r2SCAN meta-GGA gives orthorhombic inverse perovskite Ca3SiO (Pnma) a calculated energy gap of 0.35 eV. In experiments on it, the band gap is 0.87 eV (powder, diffuse reflectance).

HISS gives Ir2Co3PtAl2 (Pmmm) (-0.5% biaxial strain in the (001) plane) a calculated energy gap of 0.00 eV.

HSE06 hybrid DFT gives Sc3SnC2 (P63/mmc) a calculated energy gap of 0.00 eV.

DFT (PBEsol) gives Y3GaO6 (Cmc21) (+1.6% uniaxial strain along [100]) a calculated energy gap of 3.61 eV. In experiments on unstrained Y3GaO6 (Cmc21), the band gap is 5.49 eV (powder, UV-visible absorption).

revTPSS gives WAl4 (I4/m) a calculated energy gap of 0.00 eV.

GW (G0W0@LDA) predicts that ordered In0.25Al0.75P (Amm2) (-1% biaxial strain in the (100) plane) has a calculated energy gap of 2.16 eV.

GW (G0W0@r²SCAN) gives PdO2F2 (P-1) a calculated energy gap of 2.64 eV.

HSE12+SOC predicts that CuZnGa2 (Cmcm) (-3% biaxial strain in the (010) plane) has a calculated energy gap of 0.00 eV.

r²SCANh predicts that Pb2SnZnS4 (Pm) has a calculated energy gap of 2.03 eV.

r2SCAN meta-GGA gives LaRu2Si2 (I4/mmm) (on the lattice of URu2Si2) a calculated energy gap of 0.00 eV. In experiments on unstrained LaRu2Si2 (ThCr2Si2 type, I4/mmm), the band gap is 0 eV (a metal, no gap).

PBEsol+DMFT gives HfMgTi2P2 (I4mm) a calculated energy gap of 0.00 eV.

r2SCAN meta-GGA predicts that MgCd4S3Te2 (R3m) (+3% uniaxial strain along [0001]) has a calculated energy gap of 0.41 eV.